First-principles data

| Crystal | Space group | System | expt. | Functional | Remark | Result |
|---|---|---|---|---|---|---|
| Cr2AlC MAX phase | - | - | - | PBE0 | - | formation energy from the elements 0.12 eV atom⁻¹ |
| SmBiW2O9 | Pnma | - | - | vdW-DF-cx | 4f levels left out | computed smallest valence-to-conduction band separation at the same k-point 3.14 eV |
| beta-SrCN2 | R-3m | on the r2SCAN structure | - | PBEsol with ACBN0's U's | - | computed band gap Eg 4.44 eV |
| cubic double perovskite Ba2MgWO6 | - | using the r²SCAN-relaxed structure | - | DD-r²SCANH with spin-orbit coupling | - | computed smallest valence-to-conduction band separation at the same k-point 5.29 eV |
| trigonal FeBr2 | No. 164 | - | a = 3.772 Å (CdI2 type) | B3LYP | it relaxed far from the starting structure | unit-cell parameter a 3.871 angstrom; lattice constant c 8.950 angstrom |
| aeschynite-type CaTa2O6 | - | - | - | r²SCANh | - | ε_inf 4.33 |
| Cd2Re2O7 | Fd-3m | - | a = 10.226 Å (cubic pyrochlore, 300 K, powder X-ray diffraction) | LDA | - | unit-cell parameter a 10.135 angstrom |
| orthorhombic SbF3 | No. 40 | - | volume = 16.76 Å³/atom (diffraction) | RPBE | - | mean atomic volume 22.8 A^3/atom |
| Cu2CoSnS4 | I-42m | - | - | optB86b-vdW | without LO-TO splitting | top zone-centre optical mode 324 cm-1 |
| CsCl-type TlI | - | - | TlI (Cmcm): band gap = 2.79 eV | r²SCANh | - | computed band gap Eg 2.53 eV |
| Heusler LiPd2Ge | - | - | - | r²SCAN+D4 | - | formation energy from the elements -0.59 eV atom⁻¹ |
| tetragonal CeC2 | No. 139 | - | formation enthalpy = -97.1 kJ/mol (tetragonal, 298 K) | GGA-PBE | - | formation energy from the elements -0.16 eV atom⁻¹ |
| rhombohedral NaLuS2 | No. 166 | - | - | B3LYP | - | computed smallest valence-to-conduction band separation at the same k-point 4.80 eV |
| A15 Nb3Sn | No. 223 | - | Young's modulus = 130 GPa (A15, polycrystal, 300 K, reacted layer, about 1-2 at.% Cu, slightly Sn-poor, vibrating reed), C11 = 253.8 GPa (single crystal, 300 K, ultrasonic velocity), C12 = 112.4 GPa (single crystal, 300 K, ultrasonic velocity) | revPBE+D3 | - | effective isotropic shear modulus μ 45.1 GPa; tensile modulus (isotropic) 125 GPa; ν (polycrystalline) 0.386; C11 257 GPa; C12 146 GPa; C13 146 GPa |
| zincblende ZnS | - | - | zone-centre LO phonon = 352 cm⁻¹ (zincblende, 298 K) | r²SCAN | - | NAC-corrected ω_max at Γ 342 cm-1; longitudinal-optical (LO) phonon frequency at the Brillouin zone center 342 cm-1 |
| sulvanite Cu3NbSe4 | No. 215 | using the r²SCAN-relaxed structure | smallest direct gap = 2.45 eV (powder, optical absorption) | PBE0 | - | computed smallest valence-to-conduction band separation at the same k-point 3.44 eV |
| orthorhombic Ni3(BO3)2 | No. 58 | - | volume = 9.07 Å³/atom (diffraction) | PBE+D3 | D3 may have made this false | mean atomic volume 9.1 A^3/atom |
| C15 CeAl2 | - | - | formation enthalpy = -39 kcal/mol (298 K) | revPBE+D3 | - | formation energy from the elements -0.42 eV atom⁻¹ |
| seligmannite PbCuAsS3 | - | - | static permittivity = 40 (seligmannite, 295 K, at 2 GHz) | r²SCAN | - | static dielectric constant 18.3 |
| V2AlC MAX phase | No. 194 | - | shear modulus = 116 GPa, Young's modulus = 283 GPa (211 MAX phase), Poisson's ratio = 0.2 (211 MAX phase) | PBE0 | - | effective isotropic shear modulus μ 148 GPa; tensile modulus (isotropic) 356 GPa; ν (polycrystalline) 0.204; C11 388 GPa; C12 83.9 GPa; C13 126 GPa |
| monoclinic Tl3CuNb2Se12 | No. 14 | - | - | HSE06, corrected for spin-orbit coupling | it relaxed far from the starting structure | formation energy from the elements -0.51 eV atom⁻¹ |
| pyrite-type ZnS2 | - | - | - | PBE0 | - | computed smallest valence-to-conduction band separation at the same k-point 3.65 eV |
| monoclinic MnPS3 | No. 12 | - | a = 6.077, b = 10.524, c = 6.796 Å (on the paper's own axes) | revPBE | it relaxed far from the starting structure | unit-cell parameter a 6.130 angstrom; cell parameter along the b axis 10.617 angstrom; lattice constant c 9.602 angstrom; angle between the a and c axes 109.79 degrees |
| orthorhombic CsHoZnTe3 | No. 63 | geometry optimized at the r²SCAN+rVV10 level | band gap = 2.12 eV (orthorhombic, approximate) | DD-RSH-CAM | 4f levels left out | computed smallest valence-to-conduction band separation at the same k-point 2.50 eV |
| α-Bi2O2(SeO3) | No. 39 | - | - | GGA-PBEsol | - | computed smallest valence-to-conduction band separation at the same k-point 2.91 eV |
| tetragonal KN3 | I4/mcm | on the r2SCAN structure | electronic permittivity = 2.3 | r²SCAN with independent particles and G0W0's gap | - | ε_inf 2.63 |
| orthorhombic MoBr3 | No. 59 | - | - | PBE0 | - | computed smallest valence-to-conduction band separation at the same k-point 3.77 eV |
| cubic LiH | No. 225 | - | volume = 8.45 Å³/atom (diffraction) | PET-MAD (a learned potential that was trained on r²SCAN), at its own relaxed structure and not DFT's | - | mean atomic volume 8.0 A^3/atom |
| thenardite-type Cd2SiO4 | - | - | - | r²SCAN+rVV10 | - | E_coh 4.81 eV atom⁻¹ |
| L12 Cu3Au | - | - | C11 = 190.7 GPa (single crystal), C12 = 135 GPa (L1_2, single crystal, 298 K); Cu3Au (fcc, Fm-3m): Young's modulus = 114.74 GPa (polycrystal) | r²SCANh | - | effective isotropic shear modulus μ 48.4 GPa; tensile modulus (isotropic) 131 GPa; ν (polycrystalline) 0.359; C11 190 GPa; C12 139 GPa; C13 139 GPa |
| AlN | F-43m | - | AlN (F-43m): smallest direct gap = 5.93 eV (film, spectroscopic ellipsometry) | B3LYP | - | computed smallest valence-to-conduction band separation at the same k-point 6.07 eV |
| rutile-type IrO2 | - | - | - | SCAN | in its own antiferromagnetic order | magnetic moment per atom 0.00 μ_B/atom |